Computed values

Formula, Symmetry, System, Theory, Remark, Result, measured
zinc-blende SnC, F-43m, -, DFT-HSE06, "doubtful: the pseudopotential, basis or grid may have caused an error", "calculated direct gap Eg,dir 2.596 eV", -
intermetallic HfRh3, No. 221, -, DFT-PBEsol, -, mean atomic volume 14.7 Å³ per atom, volume = 14.96 Å³/atom (diffraction)
intermetallic CoPdMn, No. 107, -, MACE-MPA-0 (machine-learned potential), not the ground state; doubtful: it relaxed to a cell whose proportions differ from the given one's by over 8%, elastic constant C44 94.89 GPa, -
Ag2TaNbO6, R3, at 6 GPa, DFT-PBE, -, effective mass of electrons 0.63 m₀, -